Calculated properties

Within HSE06@PBE, a sheet of InGaTe2 (two monolayers stacked with a 180° twist, tellurium above tellurium) is found to have a calculated E_g of 1.67 eV.
monoclinic Pb2Sn2S2TeSe (Pm, monoclinic) (1/1 superlattice) was studied in HSE03 (remark: doubtful: the step to a band edge, which was taken from another method's bands, may not hold here), where its calculated E_g equals 0.00 eV.
trigonal Mo2S3Se (P3m1, trigonal) was studied in PBE+D3(BJ), where its calculated E_g equals 0.70 eV. In the lab, Mo2S3Se (alloy, P63/mmc) shows an optical gap of 1.79 eV (1 layer, photoluminescence).
A sheet of TaS2 (parallel-stacked bilayer with S in the hollow position) was studied in PBE+rVV10L, where its calculated E_g equals 0.00 eV.
hexagonal Ba6PNBi2 (P-6m2, hexagonal) (2/2 superlattice) was studied in PBE+D4, where its calculated E_g equals 0.34 eV.
monoclinic SnGeSSe (Pm, monoclinic) was studied in LDA, where its calculated E_g equals 0.52 eV.
Within HSE06@PBE, a sheet of GaS (two layers, turned 180°, S over Ga) is found to have a calculated E_g of 2.82 eV.
Within PBEsol+SOC, rock-salt MgTe is found to have a calculated E_g of 0.15 eV. When MgTe (F-43m) is measured, the band gap is 3.6 eV.